- C8H28F6N2O4V2 (P-1), at 2 GPa: r2SCAN+D3(BJ)+SOC magnetic moment 0.04 μB/atom
- orthorhombic RuIr2Co (Pmmm), parallel spin configuration: PBEsol+SOC (remark: doubtful) magnetic moment 0.24 μB/atom
- cubic perovskite SrFeO3 (Pm-3m), +2% biaxial strain in the (001) plane: DFT-r2SCAN magnetic moment 0.79 μB/atom; vs measured: unstrained SrFeO3 (Pm-3m): saturation moment per atom 0.7 μB (in a saturating field, 4 K, pulsed-field magnetization along [111])
- FeAlPb (I4mm): DFT-r2SCAN (remark: doubtful: two programs disagree under PBEsol) magnetic moment 0.81 μB/atom
- tetragonal LaMnNP (P4/nmm), +3% biaxial strain parallel to (001), zero out-of-plane strain: DFT-r2SCAN magnetic moment 0.47 μB/atom
- Hf2FeIr3 (Cmmm), +1.5% uniaxial strain along [001]: DFT (LDA) magnetic moment 0.27 μB/atom
- tetragonal UCuP2 (I4/mmm): AM05 magnetic moment 0.39 μB/atom; vs measured: net moment 0.245 μB/atom (by magnetic measurements, on a single crystal)
- CaCo2AsP (I4mm): DFT-HSE06 magnetic moment 0.35 μB/atom
- monoclinic C18H19F2FeN6O3S2 (Cc): optPBE-vdW magnetic moment 0.02 μB/atom
- orthorhombic IrAsO2F6 (Cmmm): HSE06+D3 magnetic moment 0.20 μB/atom
- orthorhombic Ti5MoFe6 (Immm), [100] axis strained uniaxially by +2.4%: DFT-PBEsol magnetic moment 0.12 μB/atom
- tetragonal Ti2Co4InAl (P4/mmm): SCAN (remark: doubtful) magnetic moment 0.25 μB/atom
- cubic K2BiRuO6 (Fm-3m): DFT-r2SCAN magnetic moment 0.11 μB/atom
- anti-ThCr2Si2-type Gd2BiO2, +2% biaxial strain parallel to (001), zero out-of-plane strain: DFT-PBEsol magnetic moment 2.79 μB/atom
- cubic ZrCo5 (F-43m), uniaxially strained by -3.6% along [111], zero transverse strain: DFT-r2SCAN magnetic moment 1.23 μB/atom
- hexagonal Mn4NiC2As (P-6m2): HISS magnetic moment 1.96 μB/atom
- cubic Sr2FeZnO6 (Fm-3m), P = 9 GPa: TM magnetic moment 0.39 μB/atom
- NiRuF6 (P312), -2% uniaxial strain along [1-100]: DFT-r2SCAN magnetic moment 0.50 μB/atom
- FeMnPt4Ni4 (P4mm): rMS-RPBEl (remark: not the ground state) magnetic moment 1.15 μB/atom
- trigonal Rb2LiCrI6 (P-3m1), -2.25% biaxial strain parallel to (0001), zero out-of-plane strain: DFT-r2SCAN magnetic moment 0.30 μB/atom
- orthorhombic Co2InAg3Al4 (Amm2): r2SCAN+rVV10 magnetic moment 0.13 μB/atom
- tetragonal Mn2IrCo2CuAl2 (P-4m2), P-4m2 chemical order, 100% hetero-pairs: DFT-PBEsol magnetic moment 1.00 μB/atom
- monoclinic Co4Ni3Cu (P2/m): vdW-DF2 magnetic moment 1.04 μB/atom
- Co3Ni3Sn2 (R3m): BEEF-vdW magnetic moment 0.55 μB/atom